{"formula": "tetragonal ZrPt6Ag", "sg": "P4/mmm, tetragonal", "xc": "N12-SX", "density of states N(E) averaged over approximately EF ± 0.2 eV [states/eV per atom]": 0.603}
{"formula": "monoclinic C7H6P2", "sg": "P21, monoclinic", "xc": "PET-OMAD-S+D3(BJ) (machine-learned potential)", "V/N [Å³/atom]": 10.8}
{"formula": "rhombohedral InB6Sb7", "sg": "R3, rhombohedral", "xc": "DFT-HSE06", "V/N [Å³/atom]": 19.8}
{"formula": "orthorhombic Co3Ni3Cu2", "sg": "Pmn21, orthorhombic", "case": "under +0.75% shear between [010] and [100]", "xc": "DFT-PBEsol", "total magnetic moment per atom [μB per atom]": 0.82}
{"formula": "monoclinic LaAlCl6", "sg": "C2, monoclinic", "xc": "mTASK", "calculated bandgap [eV]": 6.02}
{"formula": "monoclinic FeCoPtNi", "sg": "P2/m, monoclinic", "observed": "Fe0.25Co0.25Ni0.25Pt0.25 (alloy, Fm-3m): saturation moment per atom 1.456 μB (50 K, isothermal magnetization curve)", "xc": "WC", "total magnetic moment per atom [μB per atom]": 1.35}
{"formula": "Rb2UBr6", "sg": "Fm-3m", "case": "+3% biaxial strain in the (001) plane", "xc": "DFT-PBEsol", "V/N [Å³/atom]": 36.4}
{"formula": "monoclinic SnGe2S4Te2", "sg": "Cm, monoclinic", "xc": "MS-PBEl", "remark": "doubtful: it includes the strain energy of another functional's geometry", "E_form [eV/atom]": -0.08}
{"formula": "hexagonal Lu6PdIn2", "sg": "P-62m, hexagonal", "xc": "PET-OMat-S (machine-learned potential)", "V/N [Å³/atom]": 26.2}
{"formula": "Pd2Au8InSn", "sg": "P-1", "xc": "DFT-r2SCAN", "maximum first-shell Sn–neighbour separation r_max [Å]": 3.019}
{"formula": "rhombohedral Tl3AsS3", "sg": "R3m, rhombohedral", "case": "+1.6% biaxial strain parallel to (0001)", "xc": "DFT-PBEsol", "strain energy [meV/atom]": 1.141, "average in-plane stress (tensile positive) [GPa]": 0.445}
{"formula": "Ta3Pd2", "sg": "I4/mmm", "case": "-1.5% biaxial strain in the (100) plane", "xc": "PET-OMAD-S (machine-learned potential)", "V/N [Å³/atom]": 16.3}